Computed values

r²SCAN+D3(BJ) predicts that cubic SiN2 (Pa-3) (-2% [111] uniaxial strain) has a calculated smallest direct gap of 6.359 eV.
HSEsol predicts that Ti2Pd2GeSi (R3m) (+1.2% biaxial strain in the (0001) plane) has a calculated smallest direct gap of 1.605 eV.
r²SCAN0 predicts that rhombohedral KMg2Cd2As3 (R-3m) has a calculated smallest direct gap of 1.722 eV.
HSE06 gives K2AgNbO4 (I-4) a calculated smallest direct gap of 4.411 eV.
HSE06 predicts that rhombohedral SrBa3S4 (R-3m) has a calculated smallest direct gap of 3.385 eV.
HSE06 gives rhombohedral Al2PSb (R3m) a calculated smallest direct gap of 1.228 eV.
HSE06 gives rhombohedral Ge3Si2 (R-3m) a calculated smallest direct gap of 1.404 eV.
HSE06 predicts that trigonal InGaP2 (P3m1) (at a pressure of 0.5 GPa) has a calculated smallest direct gap of 1.492 eV. In experiments on Ga0.5In0.5P (alloy, F-43m) at ambient pressure, the band gap is 1.9 eV (298 K, direct, random alloy (disordered Ga/In)).
rVV10 gives hexagonal WMo3Se8 (P-6m2) (+1.5% [11-20] uniaxial strain) a calculated smallest direct gap of 1.145 eV.
LDA (VWN) gives rhombohedral GaS (R-3m) (-3% [11-20] uniaxial strain) a calculated smallest direct gap of 1.605 eV. As measured, GaS (3-layer polytype, R-3m) has a band gap of 2.55 eV (film, room-temperature photoluminescence).
r²SCAN0 predicts that tetragonal AgCuZnSnTe4 (I-4) has a calculated smallest direct gap of 1.358 eV.
vdW-DF-C09 predicts that wurtzite GaN (P63mc) (+2.4% uniaxial strain along [11-20]) has a calculated smallest direct gap of 1.757 eV. In experiments on unstrained GaN (wurtzite, P63mc), the band gap is 3.44 eV (300 K).
HSE06 predicts that tetragonal RbNaCdSnS4 (I-4) has a calculated smallest direct gap of 3.023 eV.
mBEEF predicts that tetragonal MgZnSe2 (P-4m2) (biaxial ε_∥ = +1.5%, (001) plane) has a calculated smallest direct gap of 2.540 eV.
HSE06 predicts that In3Ga2PAs4 (Imm2) has a calculated smallest direct gap of 0.706 eV and a hole mass (harmonic mean over directions) of 0.109 m_e.
PBEsol gives Sr2SeTe (R-3m) a calculated smallest direct gap of 2.246 eV.
HSE06 predicts that tetragonal TiSiO4 (I-4m2) has a calculated smallest direct gap of 4.093 eV.
rev-vdW-DF2 predicts that 2H-MoTe2 (P63/mmc) has a calculated smallest direct gap of 1.026 eV. In the lab, MoTe2 (P63/mmc) shows a smallest direct gap of 1.06 eV (spectroscopic ellipsometry).
DD-RSH-CAM gives monoclinic W4SeTe7 (Cm) (+1.6% [001] uniaxial strain) a calculated smallest direct gap of 1.121 eV.
r2SCAN predicts that rhombohedral KSr2O6I (R-3) (biaxial ε_∥ = -0.75%, (11-20) plane) has a calculated smallest direct gap of 3.984 eV.
M08-SO gives trigonal MgTlO6I (P312) a calculated smallest direct gap of 5.407 eV.
r²SCANh gives monoclinic CaO2 (C2/c) a calculated smallest direct gap of 4.686 eV.
M06-SX predicts that trigonal WMo3SSe7 (P3m1) has a calculated smallest direct gap of 1.417 eV.
r2SCAN gives trigonal Hg2Cd4SeTe5 (P3m1) (at the lattice parameters of Hg2Zn4SeTe5) (remark: doubtful: the gap is so narrow that the bands may be crossed or inverted) a calculated smallest direct gap of 0.082 eV.
HSE06 gives zincblende AlP (F-43m) (-2.4% biaxial strain in (111), no Poisson relaxation) a calculated smallest direct gap of 4.472 eV. Measurements on unstrained AlP (F-43m) find a smallest direct gap of 3.62 eV.
r²SCAN+rVV10 predicts that K3F2Br (Immm) (+3% uniaxial strain along [100]) has a calculated smallest direct gap of 5.290 eV.
HLE17 gives HfZr2SnC4 (P3m1) a calculated smallest direct gap of 1.473 eV.
GW (G₀W₀@HSE06) predicts that tetragonal AgGa2PSe2 (I-4m2) has a calculated smallest direct gap of 1.614 eV.
mTASK predicts that monoclinic KBiO2 (C2/c) (+3% biaxial strain in (010), no Poisson relaxation) has a calculated smallest direct gap of 3.188 eV.
HSE06 predicts that monoclinic Pb3CdSe4 (C2/m) (biaxial ε_∥ = -2.25%, (010) plane) has a calculated smallest direct gap of 1.312 eV.
HSE06 predicts that trigonal LaHfNbO6 (P-31c) (+1% biaxial strain in (0001), no Poisson relaxation) has a calculated smallest direct gap of 5.346 eV.
DD-PBE0 predicts that trigonal Ra2ZnF6 (P-3m1) (at the lattice parameters of Ba2ZnF6) has a calculated smallest direct gap of 10.49 eV.